DFT results

According to DFT-PBE, ordered PtGe0.5Si0.5 (space group Pmc21) (-3% uniaxial deformation along [010]) has a density of states within about 0.2 eV of the Fermi level of 0.240 states/eV per atom, an energy relative to the unstrained cell of 6.740 meV/atom and a uniaxial stress, positive in tension of -4.400 GPa. At the r2SCAN+rVV10 level, TiReS4 (space group P-6m2) (at 2 GPa) shows a net magnetic moment of 0.14 μB per atom. At the SCAN level, Mg2PI (space group P3m1) shows a theoretical smallest direct gap of 2.877 eV. According to DFT-PBE, ordered ZnS0.6Se0.4 (space group R3m) (+3% isotropic strain within the (10-10) plane) has an energy relative to the unstrained cell of 14.36 meV/atom and a mean in-plane stress, positive in tension of 3.443 GPa. According to DFT-PBE, K2HgTiTe4 (space group I-42m) (-3% isotropic strain within the (001) plane) has a theoretical smallest direct gap of 1.051 eV. According to PW91, ordered In0.75Al0.25P0.5As0.5 (space group Cm) has a mean electron effective mass of 0.05 electron masses. At the DFT-PBEsol level, layered perovskite LiLaNb2O7 (space group I-4m2) shows a mean electron effective mass of 0.50 electron masses. At the DFT (LDA) level, LiW2O4 (space group Fd-3m) shows a theoretical band gap of 0.00 eV. According to DFT-PBEsol, In3GaN4 (space group C2/m) (-0.8% biaxial strain in the (001) plane) (remark: doubtful) has a hole mass (harmonic mean over directions) of 0.858 m_e. At the DFT (LDA) level, L10 iron platinum (+1.5% (001) biaxial strain, out-of-plane dimension fixed) shows a density of states within about 0.2 eV of the Fermi level of 0.691 states/eV per atom, a mean Fermi velocity of 4.804 10⁵ m/s, a spin polarisation near the Fermi level of -29.57 %, a largest spin moment on one atom of 2.740 μB, an energy relative to the unstrained cell of 9.233 meV/atom and a mean in-plane stress, positive in tension of 7.707 GPa. In the lab, FePt (P4/mmm) shows an ordered moment of 2.8 μB (for Fe, by neutron diffraction, on a bulk sample). At the DFT-PBEsol level, Zn3S2Se (space group P3m1) (at p = 1.5 GPa) shows a change in volume of -1.919 %. According to rigid-ion Morse (force field), calcium stannate (space group R-3) (+0.5% uniaxial deformation along [0001]) has an energy relative to the unstrained cell of 0.147 meV/atom and a uniaxial stress, positive in tension of 0.687 GPa.